Nb substituting for Mo in MoCu (P4/mmm) (1 in 16) was studied in r2SCAN+rVV10, where its density of states within about 0.4 eV of the Fermi level equals 0.668 states/eV per atom. As measured, CeBr3 (P63/m) has an optical gap of 3.6 eV (film, lowest absorption peak). the cerium(III) bromide(101̄0) surface (P6₃/m, #176) (13.8 Å film) was studied in HISS (remark: doubtful: the cells may be in different spin or electronic states, so their differences needn't come from the stated change), where its calculated band gap equals 4.84 eV.